Q: What does DFT-HSE06 give for Zn3Pd (I4/mmm)?
A: The density of states within about 0.4 eV of the Fermi level is 0.188 states/eV per atom.

Task: estimate the BEEF-vdW result for Cu2Ti3 (I4/mmm) (remark: doubtful: it includes the strain energy of another functional's geometry).
Answer: formation energy -0.1 eV/atom

Task: estimate the PET-OMat-S (machine-learned potential) result for Ni3Pt5Co2 (C2/m).
Answer: volume 13 Å³/atom

Task: estimate the DFT-r2SCAN result for ScNi5 (P6/mmm).
Answer: formation energy -0.3 eV/atom

Q: What does DFT-HSE06 give for InZnNiPd (F-43m) (remark: doubtful: it includes the strain energy of another functional's geometry)?
A: The formation energy is -0.4 eV/atom.

Task: estimate the DFT-r2SCAN result for Zr_Y in YB4 (P4/mbm) (site fraction 1/8).
Answer: substitution energy 1.1 eV

Task: estimate the HISS result for V_Se[0] (next to 1 Ga and 3 Mn) in GaMn4CuSe8 (I-4m2) (simulation box of 28 atoms).
Answer: net spin moment of the cell 32 μB and largest spin moment on one atom 4.430 μB

Task: estimate the DFT-HSE06 result for Zr5Sb3 (P63/mcm).
Answer: density of states within about 0.4 eV of the Fermi level 0.698 states/eV per atom

Q: What does DFT-PBEsol give for Cl_O (1-fold site) in YBaP2O8 (P-3m1) (site fraction 1/24)?
A: The density of states within about 0.4 eV of the Fermi level is 0.650 states/eV per atom.

Q: What does DFT-PBEsol give for the (10-10) face of AlIn2La6 (P-62m) (7.3 Å thick film)?
A: The density of states within about 0.2 eV of the Fermi level is 1.612 states/eV per atom.

Task: estimate the PBEsol+DMFT result for Ru4VZr5 (P4/mmm) (remark: not the ground state).
Answer: calculated band gap 0.0 eV

Task: estimate the DFT-r2SCAN result for laurionite-type HPbOI.
Answer: volume 22 Å³/atom
As measured, it has a volume of 21.56 Å³/atom (diffraction).